Computed values

| formula | space group | case | method | remark | result | experiment |
|---|---|---|---|---|---|---|
| BiSbSe$_{2}$Te | - | sheet | PBE+D3 | - | IP 5.53 eV | - |
| cubic ordered Al$_{2}$Mg$_{0.5}$Zn$_{0.5}$O$_{4}$ | F-43m, No. 216 | - | MACE-MPA-0 (machine-learned potential) | - | v$_{t}$ (polycrystal) 4.992 km s⁻¹; Debye temperature from elastic constants 775.5 K | - |
| gamma-GaSe | R3m | sheet, 1 layer | PBE+D3 | - | calculated band-gap energy 2.08 eV | GaSe (R3m): band gap 3.5 eV (film, doped, 1 layer, 77 K, Scanning tunnelling spectroscopy) |
| TaW2MoSe8 | Pmm2 | neutral Ta interstitial, 24-atom cell, from the pure elements | PET-MAD-S 1.6 (machine-learned potential) | doubtful: it includes the strain energy of another functional's geometry | energy of formation 3.55 eV | - |
| M'-TaYO$_{4}$ | - | neutral Y vacancy, 24-atom host supercell | HSE06@PBE | - | calculated largest energy gap near the Fermi level 3.409 eV; calculated occupied-unoccupied gap 0.993 eV; M$_{tot}$ per cell 3 Bohr magnetons; largest local magnetic moment (spin contribution) 0.311 Bohr magnetons | TaYO4 (P2/c): optical gap 5.1 eV (at an unstated temperature, from absorption and luminescence, on a powder) |
| HfSiC$_{2}$ | - | (11-20) film, roughly 10 angstroms thick, using the ordered phase's crystallographic axes | DFT-r2SCAN | - | calculated band-gap energy 1.03 eV | - |
| monoclinic Sb$_{2}$STe$_{2}$ | C2/m, No. 12 | - | DFT-PBE | - | average volume per atom 32.4 Å³/atom | - |
| Ru2Ir | Immm | - | DFT-PBE | - | average volume per atom 14.0 Å³/atom | - |
| K2PtCl6-type Rb$_{2}$TeCl$_{6}$ (111) | - | 12.2 Å slab | DFT (LDA) | - | IP 6.35 eV | - |
| orthorhombic In$_{5}$N$_{2}$P$_{3}$ (100) | Imm2, No. 44 | 5.8 Å slab | DFT-PBEsol | - | surface energy per unit area 0.80 J/m² | - |
| tetragonal NiBaS$_{2}$ | P4/nmm, No. 129 | - | DFT (LDA) | - | average volume per atom 20.2 Å³/atom | volume 21.82 Å³/atom (diffraction) |
| triclinic ReMnS$_{4}$ | P-1, No. 2 | - | DFT (LDA) | - | E$_{f}$ -0.82 eV atom⁻¹ | - |
| rhombohedral ordered Mg$_{0.5}$Hg$_{0.5}$Se (11-20) | R3m, No. 160 | 4.3 Å slab | HSE06@PBE | - | calculated band-gap energy 2.79 eV | - |
| MgZn2O3 | Imm2 | neutral O vacancy (site 1 of 3), under +1% of biaxial strain in the (100) plane ({110} on the underlying cubic axes), 30-atom cell, from the pure elements | DFT-PBEsol | - | energy of formation 3.90 eV | - |
| ordered PbS$_{0.5}$Se$_{0.5}$ | - | sheet | DFT-PBEsol | - | unit-cell parameter a 4.249 Å; b lattice parameter 4.258 Å; ⟨d$_{NN}$⟩ 2.709 Å; out-of-plane distance between the outermost atoms 2.802 Å; mean Pb–neighbor distance (3 nearest neighbors) 2.877 Å | - |
| rhombohedral CSi$_{7}$ | R3, No. 146 | P on the Si site (site 3 of 3), 1/28 substitution | WC | doubtful: it includes the strain energy of another functional's geometry | energy of substitution 0.19 eV | - |
| rhombohedral ordered Cd$_{0.5}$Hg$_{0.5}$Te (11-20) | R3m, No. 160 | 9.2 Å slab | CHGNet 0.3.0 (machine-learned potential) | - | surface energy per unit area 0.05 J/m² | - |
| wurtzite ZnO | P6$_{3}$mc, No. 186 | neutral O vacancy, 36-atom host supercell | PBE0@PBE | - | calculated largest energy gap near the Fermi level 3.227 eV; calculated occupied-unoccupied gap 3.227 eV | undoped ZnO (wurtzite, P63mc): band gap 3.37 eV |
| orthorhombic TeO$_{2}$ (010) | P2$_{1}$2$_{1}$2$_{1}$, No. 19 | 4.9 Å slab | HSE06@PBE | - | calculated E$_{g}$^dir 4.511 eV | bulk TeO2 (alpha-TeO2 (paratellurite), P41212): smallest direct gap 3.79 eV (powder, diffuse reflectance spectroscopy) |
| orthorhombic MoW$_{2}$NbSe$_{8}$ | Pmm2, No. 25 | neutral W vacancy (site 2 of 2), 24-atom host supercell | PBE+D3(BJ) | - | mean radial shift ⟨Δr⟩ of the defect's first neighbours (negative if inward) -0.015 Å; max. displacement of host atoms 0.069 Å | - |
| trigonal ordered CdSe$_{0.5}$Te$_{0.5}$ (11-20) | P3m1, No. 156 | 6.7 Å slab | DFT-PBEsol | - | EA 3.90 eV | - |
| tetragonal Al$_{2}$CdS$_{4}$ | I-4, No. 82 | Mg on the Al site (site 1 of 2), 1/10 substitution | PET-OMat-S (machine-learned potential) | - | energy of substitution 0.70 eV | - |
| tetragonal ordered HfSn$_{0.5}$Si$_{0.5}$O$_{4}$ | I-4m2, No. 119 | - | PBE0@PBE | - | calculated largest energy gap near the Fermi level 6.105 eV; calculated occupied-unoccupied gap 6.105 eV | - |
| orthorhombic Ti$_{2}$AuYO$_{6}$ | Pmn2$_{1}$, No. 31 | - | DFT-PBEsol | - | E$_{f}$ -2.67 eV atom⁻¹ | - |
| trigonal ordered WS$_{1.5}$Se$_{0.5}$ | P3m1, No. 156 | neutral Se-on-S antisite (site 2 of 3), supercell size: 24 atoms, reference: pure elements | PBE+D3(BJ) | - | energy of formation 0.62 eV | - |
| Sr | - | (311) film, ≈8-Å-thick layer | DFT-PBEsol | - | DOS near E$_{F}$ (about ±0.2 eV) 1.494 states/eV per atom | - |
| tetragonal AuIrMn$_{2}$ (110) | P4/mmm, No. 123 | 7.9 Å slab | DFT-PBE | not the ground state | magnetic moment 2.02 Bohr magnetons per atom | - |
| Hf2Zr2Te4Se3S | - | sheet | SevenNet-l3i5 (machine-learned potential) | - | mixing enthalpy ΔH$_{mix}$ with respect to Hf$_{2}$Zr$_{2}$Se$_{3}$S$_{5}$ and Hf$_{2}$Zr$_{2}$Te$_{5}$Se$_{3}$ in the same 2D structure 1.283 meV per atom | - |
| trigonal In$_{2}$NP (11-20) | P3m1, No. 156 | 7.8 Å slab | DFT (LDA) | doubtful: it includes the strain energy of another functional's geometry | surface energy per unit area 0.56 J/m² | - |
| MgZnSe2 | P3m1 | (11-20) surface, 8.2 Å film | AM05 | - | calculated E$_{g}$^dir 2.557 eV | - |
| ordered Hf$_{0.25}$Zr$_{0.75}$S$_{3}$ | - | sheet | DFT-PBE | - | IP 5.94 eV | - |
| Sn3GeSi2N8 | Pm | - | PBE+D3(BJ) | doubtful: it includes the strain energy of another functional's geometry | E$_{f}$ -0.21 eV atom⁻¹ | - |